[DFT (PBEsol)] 2H-CuYO2 in P6_3/mmc, No. 194: ρ_calc = 5.082 g/cc, avg. NN distance r_NN = 1.921 Å, lattice parameter a = 3.512 Å, c lattice constant = 11.29 Å, average nearest-neighbor distance at the 6-coordinate Y site = 2.268 Å; vs measured: a = 3.522, c = 11.42 Å (powder)
[DFT (r2SCAN)] titanium disulphide (TiS2) in I4_1/amd, No. 141: ρ_calc = 3.089 g/cc, avg. NN distance r_NN = 2.387 Å, lattice parameter a = 4.829 Å, c lattice constant = 10.33 Å, average nearest-neighbor distance at the 3-coordinate S site = 2.411 Å; vs measured: TiS2 (P-3m1): density 3.22 g/cm³ (approximate)
[DFT (PBEsol)] B8 Hf3 Ti1 in P6/mmm, No. 191: ρ_calc = 9.828 g/cc, avg. NN distance r_NN = 2.007 Å, lattice parameter a = 6.201 Å, c lattice constant = 3.399 Å, mean Ti–neighbor distance (12 nearest neighbors) = 2.451 Å, mean Hf–neighbor distance (12 nearest neighbors) = 2.474 Å
[DFT (PBEsol)] Ga3 Pt2 in P-3m1, No. 164: ρ_calc = 12.23 g/cc, avg. NN distance r_NN = 2.523 Å, lattice parameter a = 4.243 Å, c lattice constant = 5.218 Å, average Ga-site bond length (first coordination sphere) = 2.771 Å; vs measured: a = 4.22, c = 5.17 Å (D5_13)
[DFT (PBEsol)] Mo1 N2 V1 in Imm2, No. 44: ρ_calc = 7.940 g/cc, avg. NN distance r_NN = 2.099 Å, lattice parameter a = 2.791 Å, unit-cell edge length b = 5.435 Å, c lattice constant = 4.823 Å, average nearest-neighbor distance at the 6-coordinate Mo site = 2.109 Å
[DFT (PBEsol)] Cu1 O3 Zn2 in I4/mmm, No. 139: ρ_calc = 7.005 g/cc, avg. NN distance r_NN = 2.111 Å, lattice parameter a = 3.003 Å, c lattice constant = 12.74 Å, average nearest-neighbor distance at the 6-coordinate Cu site = 2.121 Å
[DFT (PBEsol)] KBr in Pm-3m: ρ_calc = 3.240 g/cc, avg. NN distance r_NN = 3.409 Å, lattice parameter a = 3.936 Å, average nearest-neighbor distance at the 8-coordinate K site = 3.409 Å; vs measured: KBr (cubic, Fm-3m): density 2.74 g/cm³ (single crystal, 298 K)
[DFT (PBEsol)] elemental potassium (K) in Im-3m, No. 229, -2.4% equibiaxial strain in (110): ρ_calc = 0.941 g/cc, avg. NN distance r_NN = 4.410 Å, min. K–1NN distance = 4.410 Å, distance from K to its farthest first-shell neighbor = 4.543 Å, out-of-plane strain ε_⊥ for the (110) orientation = 1.974 %; vs measured: unstrained K (bcc, Im-3m): density 0.86 g/cm³
[DFT (PBEsol)] C3 Si2 Ta1 in I-4m2, No. 119: ρ_calc = 6.533 g/cc, avg. NN distance r_NN = 1.932 Å, lattice parameter a = 3.165 Å, c lattice constant = 13.86 Å, average nearest-neighbor distance at the 4-coordinate Ta site = 2.067 Å
[DFT (PBEsol)] N1 Sc1 Ti2 in P6_3/mmc, No. 194: ρ_calc = 4.393 g/cc, avg. NN distance r_NN = 2.316 Å, lattice parameter a = 3.017 Å, c lattice constant = 14.84 Å, average nearest-neighbor distance at the 12-coordinate Sc site = 3.060 Å
[DFT (PBEsol)] hexagonal close-packed elemental sodium: ρ_calc = 1.078 g/cc; vs measured: density 1.0095 g/cm³ (hcp, 5 K)
[DFT (PBEsol)] HfZr2C3 in I4/mmm: ρ_calc = 8.750 g/cc, avg. NN distance r_NN = 2.314 Å, lattice parameter a = 3.287 Å, c lattice constant = 13.95 Å, average nearest-neighbor distance at the 6-coordinate Zr site = 2.327 Å
[DFT (PBEsol)] SiC in P-6m2: ρ_calc = 3.722 g/cc, avg. NN distance r_NN = 2.080 Å, lattice parameter a = 2.844 Å, c lattice constant = 2.554 Å, shortest Si–X distance (X any atom) = 2.080 Å; vs measured: SiC (2H wurtzite, P63mc): density 3.2 g/cm³ (single crystal, X-ray density, X-ray diffraction)
[DFT (PBEsol)] Nb2AlC MAX phase in P63/mmc: ρ_calc = 6.519 g/cc, avg. NN distance r_NN = 2.340 Å, lattice parameter a = 3.091 Å, c lattice constant = 13.84 Å, average nearest-neighbor distance at the 12-coordinate Al site = 2.973 Å; vs measured: density 6.34 g/cm³ (polycrystal), a = 3.107, c = 13.888 Å (X-ray diffraction)
[DFT (PBEsol)] Ag1 W2 in P-3m1, No. 164: ρ_calc = 16.55 g/cc, avg. NN distance r_NN = 2.621 Å, lattice parameter a = 4.585 Å, c lattice constant = 2.621 Å, average nearest-neighbor distance at the 14-coordinate W site = 2.931 Å
[DFT (r2SCAN)] ε-TiH2 in I4/mmm: ρ_calc = 3.889 g/cc, avg. NN distance r_NN = 1.908 Å, lattice parameter a = 3.195 Å, c lattice constant = 4.172 Å, shortest Ti–X distance (X any atom) = 1.908 Å; vs measured: density 3.91 g/cm³ (face-centred tetragonal), a = 4.44 Å (ε, face-centred tetragonal, face-centred tetragonal cell, cathodically formed hydride layer)
[DFT (PBEsol)] Al6 Cu1 in R-3, No. 148: ρ_calc = 3.477 g/cc, avg. NN distance r_NN = 2.720 Å, lattice parameter a = 7.420 Å, c lattice constant = 6.774 Å, average nearest-neighbor distance at the 12-coordinate Cu site = 2.776 Å
[DFT (PBEsol)] Na1 Sb1 Sr1 in P-62m, No. 189: ρ_calc = 4.141 g/cc, avg. NN distance r_NN = 3.230 Å, lattice parameter a = 8.176 Å, c lattice constant = 4.829 Å, average nearest-neighbor distance at the 9-coordinate Sb site = 3.307 Å; vs measured: a = 8.218 Å (single crystal, 200 K, single-crystal X-ray diffraction)
[DFT (PBEsol)] half-Heusler ScPtSb in F-43m, No. 216: ρ_calc = 9.553 g/cc, avg. NN distance r_NN = 2.733 Å, lattice parameter a = 6.313 Å, average nearest-neighbor distance at the 4-coordinate Sc site = 2.733 Å; vs measured: a = 6.312 Å (powder)
[DFT (PBEsol)] marcasite-type iron diphosphide: ρ_calc = 5.301 g/cc, avg. NN distance r_NN = 2.215 Å, lattice parameter a = 4.923 Å, unit-cell edge length b = 5.584 Å, c lattice constant = 2.684 Å, average nearest-neighbor distance at the 6-coordinate Fe site = 2.225 Å; vs measured: density 5.107 g/cm³ (loellingite, 298 K), a = 4.99 Å (oP6, on the paper's own axes)
[DFT (PBEsol)] Ge1 Hf1 Ni1 in F-43m, No. 216, -3.6% equibiaxial strain in (001): ρ_calc = 11.11 g/cc, avg. NN distance r_NN = 2.471 Å, min. Ni–1NN distance = 2.471 Å, distance from Ni to its farthest first-shell neighbor = 2.471 Å, out-of-plane strain ε_⊥ for the (001) orientation = 3.017 %
[DFT (r2SCAN)] vacancy-ordered double perovskite Rb2WCl6: ρ_calc = 3.823 g/cc, avg. NN distance r_NN = 2.629 Å, lattice parameter a = 9.953 Å, average nearest-neighbor distance at the 12-coordinate Rb site = 3.521 Å; vs measured: a = 9.957 Å (293 K, diffraction)
[DFT (PBEsol)] diamond (carbon), +1% equibiaxial strain in (001): ρ_calc = 3.486 g/cc, avg. NN distance r_NN = 1.549 Å, min. C–1NN distance = 1.549 Å, distance from C to its farthest first-shell neighbor = 1.549 Å, out-of-plane strain ε_⊥ for the (001) orientation = -0.263 %; vs measured: unstrained C (diamond, Fd-3m): density 3.515 g/cm³ (298 K)
[DFT (PBEsol)] rock-salt ZrC in Fm-3m, +1.5% biaxial strain in the (001) plane: ρ_calc = 6.580 g/cc, avg. NN distance r_NN = 2.320 Å, min. C–1NN distance = 2.320 Å, distance from C to its farthest first-shell neighbor = 2.369 Å, out-of-plane strain ε_⊥ for the (001) orientation = -0.624 %; vs measured: unstrained ZrC (B1 (NaCl), Fm-3m): density 6.59 g/cm³
[DFT (PBEsol)] inverse perovskite Sc3InC: ρ_calc = 4.750 g/cc, avg. NN distance r_NN = 2.440 Å, lattice parameter a = 4.506 Å, average nearest-neighbor distance at the 12-coordinate In site = 3.186 Å; vs measured: a = 4.54 Å (powder)
[DFT (r2SCAN)] Al2 Be1 C2 in P-3m1, No. 164: ρ_calc = 2.934 g/cc, avg. NN distance r_NN = 2.021 Å, lattice parameter a = 3.301 Å, c lattice constant = 5.217 Å, average nearest-neighbor distance at the 12-coordinate Be site = 2.428 Å
[DFT (PBEsol)] iridium (Ir), -3% equibiaxial strain in (001): ρ_calc = 23.57 g/cc, avg. NN distance r_NN = 2.627 Å, min. Ir–1NN distance = 2.627 Å, distance from Ir to its farthest first-shell neighbor = 2.702 Å, out-of-plane strain ε_⊥ for the (001) orientation = 2.436 %; vs measured: unstrained Ir (fcc, Fm-3m): density 22.4 g/cm³ (293 K)
[DFT (r2SCAN)] Ag1 Al1 Cu2 in P-6m2, No. 187: ρ_calc = 6.784 g/cc, avg. NN distance r_NN = 2.453 Å, lattice parameter a = 3.898 Å, c lattice constant = 4.872 Å, average nearest-neighbor distance at the 6-coordinate Al site = 2.538 Å
[DFT (PBEsol)] C1 N2 Nb1 Ti2 in I4mm, No. 107: ρ_calc = 6.370 g/cc, avg. NN distance r_NN = 2.100 Å, lattice parameter a = 3.037 Å, c lattice constant = 12.93 Å, average nearest-neighbor distance at the 6-coordinate Nb site = 2.158 Å
[DFT (PBEsol)] Ga4P3As in R3m: ρ_calc = 4.479 g/cc, avg. NN distance r_NN = 2.363 Å, lattice parameter a = 3.883 Å, c lattice constant = 38.05 Å, average nearest-neighbor distance at the 4-coordinate Ga site = 2.378 Å
[DFT (PBEsol)] CsCl-type MgRh in Pm-3m: ρ_calc = 7.213 g/cc, avg. NN distance r_NN = 2.669 Å, lattice parameter a = 3.082 Å, average nearest-neighbor distance at the 8-coordinate Mg site = 2.669 Å; vs measured: a = 3.099 Å (CsCl type, 298 K)
[DFT (r2SCAN)] antifluorite dimagnesium silicide, +1% equibiaxial strain in (110): ρ_calc = 1.978 g/cc, avg. NN distance r_NN = 2.744 Å, min. Mg–1NN distance = 2.744 Å, distance from Mg to its farthest first-shell neighbor = 2.766 Å, out-of-plane strain ε_⊥ for the (110) orientation = -0.382 %; vs measured: unstrained Mg2Si (Fm-3m): density 2 g/cm³ (300 K, X-ray)